Simulation summary

## Al1 Nb1 O6 Pb2 (P4/mmm), +1.5% biaxial strain parallel to (001), zero out-of-plane strain
DFT (LDA) results
hole conductivity effective mass (directional harmonic mean): 0.417 m_0
mean in-plane stress (negative in compression): 6.688 GPa

## In2GaYN4 (Pm), -1% uniaxial strain along [001]
DFT (r2SCAN) results
hole conductivity effective mass (directional harmonic mean): 1.996 m_0
strain energy per atom: 0.726 meV per atom
applied uniaxial stress (σ > 0 for tension): -1.482 GPa

## h-boron nitride, at a pressure of 1 GPa
GFN1-xTB (tight binding) results
remark: doubtful
hole conductivity effective mass (directional harmonic mean): 1.204 m_0

## Cs2ZnSeSO6 (R-3m), R-3m order with 100% unlike pairs
DFT (PBEsol) results
remark: doubtful
hole conductivity effective mass (directional harmonic mean): 7.369 m_0

## Mo1 Se1 Te1, 2D sheet, uniaxial strain of +1.5% in the sheet plane, transverse to the shortest primitive vector, no Poisson relaxation
rSCAN results
remark: doubtful
hole conductivity effective mass (directional harmonic mean): 0.729 m_0

## ilmenite-type cadmium metastannate, -1.5% biaxial strain parallel to (0001), zero out-of-plane strain
DFT (PBEsol) results
remark: doubtful
hole conductivity effective mass (directional harmonic mean): 2.346 m_0

## Al1 B1 N2 (P-6m2), at a pressure of 4 GPa
PW91 results
hole conductivity effective mass (directional harmonic mean): 1.792 m_0

## Cl8 I3 Sb1 (P-1)
PBE+D3(BJ) results
remark: doubtful
hole conductivity effective mass (directional harmonic mean): 3.034 m_0

## tin(IV) fluoride (I4/mmm), (001) biaxial strain, ε = +0.8%
rev-vdW-DF2 results
hole conductivity effective mass (directional harmonic mean): 3.264 m_0
strain energy per atom: 0.859 meV per atom
mean in-plane stress (negative in compression): 2.128 GPa

## sodium chromite (C2/m)
RPBE results
hole conductivity effective mass (directional harmonic mean): 2.372 m_0
largest local magnetic moment (spin contribution): 2.623 Bohr magnetons

## Ga1 In1 O5 Zn2 (P6_3/mmc), (0001) biaxial strain, ε = +4.5%
DFT (PBE) results
hole conductivity effective mass (directional harmonic mean): 6.628 m_0
strain energy per atom: 31.02 meV per atom
mean in-plane stress (negative in compression): 8.386 GPa

## Sn2Ge2SeTe3 (Cm)
TPSS results
remark: doubtful: the gap is so narrow that the bands may be inverted
hole conductivity effective mass (directional harmonic mean): 0.270 m_0

## Al1 Bi2 Fe1 O6 (Amm2)
WC results
hole conductivity effective mass (directional harmonic mean): 2.768 m_0
largest local magnetic moment (spin contribution): 3.812 Bohr magnetons

## Ag2 Cl6 Li1 Sc1 (Fm-3m), at a pressure of 4.5 GPa
TASK results
hole conductivity effective mass (directional harmonic mean): 1.244 m_0

## Li1 Mo1 Na1 O6 Sn1 (R3)
DFT (PBEsol) results
hole conductivity effective mass (directional harmonic mean): 5.553 m_0

## ordered PbZr0.5Ti0.5O3 (Pmm2), applied [100]–[001] shear of +3.38%
DFT (LDA) results
remark: doubtful
hole conductivity effective mass (directional harmonic mean): 0.489 m_0

## HfSiC2 (P3m1), -1% biaxial strain in the (11-20) plane
optB88-vdW results
remark: doubtful
hole conductivity effective mass (directional harmonic mean): 0.882 m_0

## rhombohedral cesium germanium iodide, (11-20) biaxial strain, ε = +1%
optB86b-vdW results
hole conductivity effective mass (directional harmonic mean): 0.164 m_0

## InB6N7 (Fmm2)
r2SCAN+rVV10 results
hole conductivity effective mass (directional harmonic mean): 1.171 m_0

## ordered In0.5Ga0.5S0.5Se0.5, 2D sheet, -1% in-plane biaxial strain
GLLB-SC results
hole conductivity effective mass (directional harmonic mean): 3.105 m_0

## O6 Pb1 Sn2 Sr1 (Fm-3m)
DFT (r2SCAN) results
remark: doubtful
hole conductivity effective mass (directional harmonic mean): 1.204 m_0

## barium indium niobate (P4/mmm), (001) biaxial strain, ε = -0.5%
vdW-DF2 results
remark: doubtful: the gap is so narrow that the bands may be inverted
hole conductivity effective mass (directional harmonic mean): 0.661 m_0

## ferruccite (NaBF4) (Cmcm)
PBE+D3(BJ) results
remark: doubtful
hole conductivity effective mass (directional harmonic mean): 6.203 m_0

## Zn2SSe (P3m1)
DFT (PBEsol) results
hole conductivity effective mass (directional harmonic mean): 0.335 m_0

## Al2 La1 Lu1 O6 (R32)
DFT (PBE) results
hole conductivity effective mass (directional harmonic mean): 0.943 m_0

## ordered Sn0.5Si0.5S2 (P2)
DFT (PBE) results
remark: doubtful
hole conductivity effective mass (directional harmonic mean): 1.464 m_0

## Ba2 O6 Sc1 Ta1 (Pmm2), +3% uniaxial deformation along [100]
DFT (PBE) results
remark: doubtful
hole conductivity effective mass (directional harmonic mean): 1.638 m_0

## lithium scandium tetrafluoride (R-3m), applied [0001]–[1-100] shear of +4.5%
LAK results
remark: doubtful
hole conductivity effective mass (directional harmonic mean): 2.381 m_0

## Br2 Ca1 H12 O6 (P321), +1% uniaxial deformation along [0001]
LAK results
remark: doubtful
hole conductivity effective mass (directional harmonic mean): 1.379 m_0

## 15R-silicon carbide, (0001) biaxial strain, ε = +1.2%
GFN1-xTB (tight binding) results
hole conductivity effective mass (directional harmonic mean): 0.878 m_0
strain energy per atom: 4.886 meV per atom
mean in-plane stress (negative in compression): 5.665 GPa
measured: unstrained SiC (phase not stated): hole mass 1 m_e (mean value)

## Al1 B1 Ga2 P4 (Cm)
DFT (PBEsol) results
hole conductivity effective mass (directional harmonic mean): 0.255 m_0

## tungsten disulfide (P6_3/mmc), +1.5% uniaxial deformation along [1-100]
GFN1-xTB (tight binding) results
hole conductivity effective mass (directional harmonic mean): 0.619 m_0
strain energy per atom: 2.246 meV per atom
applied uniaxial stress (σ > 0 for tension): 2.775 GPa
measured: WS2 (single layer, P63/mmc): hole mass 0.4 m_e (monolayer, film, 110 K, ARPES)